Simulation summary

crystal  space group  case  functional  formation energy [eV/atom]  experiment
BaPbSi2O6  P21, No. 4  -  r2SCAN+rVV10  -2.83  -
KY2CuTe4  P2/m, No. 10  -  r2SCAN  -1.37  -
AuZr3N2  P4/nmm  -  r2SCAN  -1.46  -
PtAl3  Pnma, No. 62  -  r2SCAN  -0.70  -
BaIr2Al4  I4/mcm, No. 140  ISPIN = 1  r2SCAN  -0.72  -
Ba2As  P-3m1, No. 164  -  PBE  -0.90  -
Ca3V2O8 (tricalcium divanadate)  C2/c, No. 15  -  r2SCAN  -3.10  Ca3V2O8 (R3c): formation enthalpy = -3780 kJ/mol (298 K, thermochemical tables)
Pd2Ag3Au4  Cm, No. 8  -  r2SCAN+rVV10  -0.09  -